Compound  Space group  Case  Theory  Remark  Result  expt.
palmierite-type Nb2Ba3O8  -  (10-11) face  band alignment in G0W0 (on r2SCAN's bands)  edges about 1.4 eV deeper on a face of like energy  ionisation energy of the most stable surface (G₀W₀) 6.27 eV; EA (G0W0, most stable surface) -0.49 eV  -
Ti2La2SiO9  C2/m, #12  -  the study of doping limits (r2SCAN, against HSE06's band edges)  -  n-type doping limit below the conduction band minimum -0.40 eV; p-type pinning energy relative to the VBM 1.68 eV  -
La2Sr2O5  Cmce, #64  -  PBEsol  -  compression modulus 111 GPa  -
Hf2TaAlC2  P63/mmc  -  r2SCAN  -  compression modulus 181 GPa  -
InSr26O27  Fm-3m, #225  -  r2SCAN0  -  ΔHf -2.87 eV/atom  -
Zr3S  Cmcm, #63  -  r2SCAN+rVV10  -  cell volume per atom 19.4 Å³/atom  -
In2TeS5  P1, #1  -  r2SCAN  -  ΔHf -0.38 eV/atom  -
CdInAsS  Pca21  (010) surface  r2SCAN+rVV10  -  depth of the valence band maximum below the vacuum level in semilocal DFT 5.49 eV; semilocal electron affinity χ = E_vac − EC 4.64 eV  -
α-MnAs  -  (10-10) face  r2SCAN  -  surface energy per unit area 0.88 J m-2  -
Pt7Sb  Fm-3m  -  r2SCAN  -  cell volume per atom 15.9 Å³/atom  -
Sn3NiLi2O8  R-3m, #166  -  r2SCAN+U  -  compression modulus 114 GPa  -
Pt7K3B2  R-3m, #166  -  r2SCAN  -  mass per unit volume 12.05 g cm⁻³; energy relative to competing phases 3 meV/atom; cohesive energy 4.91 eV/atom; DOS at EF 0.36 per eV per atom  -
ZrHf3O8  P-1, #2  (1-12) face  r2SCAN  -  surface energy per unit area 1.44 J m-2  -
PtCd24Hg7Te32  P2, #3  -  r2SCAN+rVV10  -  theoretical band gap 0.28 eV  -
MgSc2N  P63/mmc, #194  -  r2SCAN  -  elongation of the crystal's equilibrium form 1; flatness of the minimum-surface-energy crystal shape 1.043; fractional area of the dominant set of symmetry-equivalent faces on the Wulff polyhedron 34 %; mean specific surface energy of the Wulff polyhedron 1.22 J m-2; E_f of a 5 nm nanoparticle -0.894 eV/atom; sphericity Ψ of the equilibrium particle shape 0.93  -
pyrochlore-type Zr2La2O7  -  -  HSE06 with spin-orbit coupling where it matters, over all directions  -  electron effective mass 1.01 mₑ  -
Pb3O4  Pbam, #55  -  HSE06  -  theoretical band gap 2.05 eV  Pb3O4 (P42/mbc): band gap = 2.1 eV (diffuse reflectance spectroscopy)
Ba2PO3N  Pnma, #62  -  r2SCAN  -  cell volume per atom 16.0 Å³/atom  -
ZnPdCa  Pnma, #62  -  r2SCAN  -  cell volume per atom 19.9 Å³/atom  -
Na3Fe5O9  C2/c  -  HSE06  -  cell volume per atom 12.6 Å³/atom  volume = 12.59 Å³/atom (diffraction)
Al4Pt4Ho3  Immm, #71  -  r2SCAN+rVV10  -  G-modulus 35 GPa; modulus of elasticity 96 GPa  -
Ti2Ni21B6  Fm-3m  -  r2SCAN  -  mass per unit volume 8.26 g cm⁻³; energy relative to competing phases -4 meV/atom; cohesive energy 5.33 eV/atom; DOS at EF 0.68 per eV per atom  -
claudetite (As2O3)  -  -  r2SCAN+rVV10  -  compression modulus 22 GPa  bulk modulus = 21 GPa (synchrotron powder diffraction in helium to 30 GPa)
CaGa2S4  Imma  -  a fit to the RPA's screening (on r2SCAN's bands)  -  inverse screening length μ 1.25 Å⁻¹  -